Formula	Symmetry	Method	Remark	Result	measured
Cd1 S3 Se2 Zn4	Cm	PET-OMat-S (machine-learned potential)	-	G$_H$ 27.26 GPa; VRH-averaged elastic modulus E 70.98 GPa; ω$_{max}$(Γ) of the simulation cell 305.0 cm-1; formation energy referenced to the Cm phases of Cd$_5$S$_3$Se$_2$ and Zn$_5$S$_3$Se$_2$ 7.839 meV/atom	-
Co1 Hf1 W1	Fmmm	MACE-MPA-0 (machine-learned potential)	-	G$_H$ 43.82 GPa; VRH-averaged elastic modulus E 121.1 GPa	-
Ti2Br3Cl5	P1	PBE+D3(BJ)	-	G$_H$ 6.87 GPa; VRH-averaged elastic modulus E 17.51 GPa; ω$_{max}$(Γ) of the simulation cell 428.0 cm-1; formation energy referenced to the P2/c phases of TiCl$_4$ and TiBr$_4$ 2.188 meV/atom; Poisson's ratio (Voigt–Reuss–Hill average) 0.274	-
As1 In4 P1 Sb2	P$\bar{4}$2m	PET-OMAD-S (machine-learned potential)	-	G$_H$ 21.80 GPa; VRH-averaged elastic modulus E 56.86 GPa; ω$_{max}$(Γ) of the simulation cell 279.9 cm-1; formation energy referenced to the P$\bar{4}$3m phases of In$_4$AsP$_3$ and In$_4$Sb$_3$As 21.98 meV/atom; Poisson's ratio (Voigt–Reuss–Hill average) 0.304; empirically predicted hardness H$_V$ 3.292 GPa	-
In1 N3 Sc1 Y1	Imm2	MACE-MPA-0+D3(BJ) (machine-learned potential)	-	G$_H$ 115.0 GPa; VRH-averaged elastic modulus E 285.3 GPa; Poisson's ratio (Voigt–Reuss–Hill average) 0.241; aggregate compressional wave velocity V$_P$ 7.311 km/s; isotropic aggregate V$_S$ 4.271 km/s; Debye characteristic temperature from elastic data 603.4 K	-
zinc-blende gallium(III) arsenide	-	PBE+D3(BJ)	-	G$_H$ 40.52 GPa; VRH-averaged elastic modulus E 101.2 GPa; elastic tensor component C$_{11}$ 105.6 GPa; elastic tensor component C$_{12}$ 47.66 GPa; elastic tensor component C$_{44}$ 50.73 GPa; Poisson's ratio (Voigt–Reuss–Hill average) 0.248	shear modulus = 46.6 GPa, Young's modulus = 117 GPa, C11 = 118.8 GPa (single crystal, 293 K, ultrasonic), C12 = 53.8 GPa (zinc blende, 300 K), C44 = 59.4 GPa (zinc blende), Poisson's ratio = 0.24
Cd1 O2 S2 Zn3	Amm2	SevenNet-l3i5 (machine-learned potential)	-	G$_H$ 21.26 GPa; VRH-averaged elastic modulus E 58.10 GPa; ω$_{max}$(Γ) of the simulation cell 494.5 cm-1; formation energy referenced to the Amm2 phases of CdZn$_3$O$_4$ and CdZn$_3$S$_4$ 21.42 meV/atom	-
Cr1 Nb1 P2 W2	P4mm	PET-OMat-S (machine-learned potential)	-	G$_H$ 120.7 GPa; VRH-averaged elastic modulus E 301.7 GPa; elastic tensor component C$_{11}$ 362.0 GPa; elastic tensor component C$_{12}$ 132.0 GPa; elastic tensor component C$_{13}$ 115.2 GPa; elastic tensor component C$_{33}$ 361.4 GPa	-
ordered In$_{0.25}$Ga$_{0.75}$Sb	Amm2	PBE	doubtful	G$_H$ 24.32 GPa; VRH-averaged elastic modulus E 61.48 GPa; Poisson's ratio (Voigt–Reuss–Hill average) 0.264; empirically predicted hardness H$_V$ 3.673 GPa	-
TiMoN2	P-6m2	PET-MAD-S 1.6 (machine-learned potential)	-	G$_H$ 171.7 GPa; VRH-averaged elastic modulus E 414.8 GPa; elastic tensor component C$_{11}$ 471.1 GPa; elastic tensor component C$_{12}$ 157.7 GPa; elastic tensor component C$_{13}$ 91.72 GPa; elastic tensor component C$_{33}$ 508.2 GPa	-
Ni2TaCo6Al3	Pmm2	EAM (force field)	-	G$_H$ 45.47 GPa; VRH-averaged elastic modulus E 122.5 GPa; ω$_{max}$(Γ) of the simulation cell 325.5 cm-1	-
Ni3 Pb1 S2 Sn1	R$\bar{3}$m	PBE	-	G$_H$ 26.34 GPa; VRH-averaged elastic modulus E 69.04 GPa; elastic tensor component C$_{11}$ 96.20 GPa; elastic tensor component C$_{12}$ 53.34 GPa; elastic tensor component C$_{13}$ 44.81 GPa; elastic tensor component C$_{33}$ 75.07 GPa	-
Ge1 Mg1 O6 Si1 Zn1	R3	SevenNet-0 (machine-learned potential)	-	G$_H$ 71.80 GPa; VRH-averaged elastic modulus E 188.5 GPa; elastic tensor component C$_{11}$ 340.8 GPa; elastic tensor component C$_{12}$ 141.9 GPa; elastic tensor component C$_{13}$ 77.26 GPa; elastic tensor component C$_{33}$ 263.9 GPa	-
Mg2 O10 Sn3 Ti1	Cm	SevenNet-l3i5 (machine-learned potential)	-	G$_H$ 57.48 GPa; VRH-averaged elastic modulus E 151.1 GPa; ω$_{max}$(Γ) of the simulation cell 717.6 cm-1; formation energy referenced to the Cmcm phases of MgTi$_2$O$_5$ and MgSn$_2$O$_5$ 21.18 meV/atom; Poisson's ratio (Voigt–Reuss–Hill average) 0.314; aggregate compressional wave velocity V$_P$ 6.603 km/s	-
Ba2 Mo1 O8 Ru1 Sr2	Amm2	PBE	-	G$_H$ 60.09 GPa; VRH-averaged elastic modulus E 154.5 GPa; ω$_{max}$(Γ) of the simulation cell 716.9 cm-1; formation energy referenced to the I4mm phases of BaSrRuO$_4$ and BaSrMoO$_4$ -69.99 meV/atom	-
Cu2Ni3Sn2	C2/m	MACE-MPA-0 (machine-learned potential)	-	G$_H$ 17.82 GPa; VRH-averaged elastic modulus E 49.97 GPa; Poisson's ratio (Voigt–Reuss–Hill average) 0.402; aggregate compressional wave velocity V$_P$ 3.713 km/s; isotropic aggregate V$_S$ 1.502 km/s; Debye characteristic temperature from elastic data 200.0 K	-